Simulation summary

| Compound | Symmetry | System | Method | Calculated band gap [eV] | measured |
|---|---|---|---|---|---|
| K3F2Br(100) surface | Immm, #71 | 8.5 Å thin film | r2SCAN+SOC | 4.4 | - |
| MgTe | R-3m, #166 | two-dimensional crystal, 2-layer | HSE12 | 3.6 | bulk MgTe (phase not stated): band gap 3.49 eV |
| orthorhombic RuB2(100) surface | - | 5.7 Å thin film | WC | 0.0 | bulk RuB2 (Pmmn): band gap 0 eV (a metal, no gap) |
| CoPt3(11-20) surface | R-3m, #166 | 4.1 Å thin film | HSE06 | 0.0 | - |